Computed values

Sn2CuGeO4 [Cm], at 2 GPa / rev-vdW-DF2 / volume 14.3 Å³ per atom
ordered Hf0.5Ti0.5O2 [P4/mmm] / DFT-PBEsol / volume 9.9 Å³ per atom
NbZr2HfO8 [Amm2] / DFT-r2SCAN / volume 11.1 Å³ per atom
AlAg [Pm], -1.5% biaxial strain in the (001) plane / EAM (force field) / volume 16.6 Å³ per atom; vs lab value: unstrained AlAg (R-3m): volume 17.18 Å³/atom (diffraction)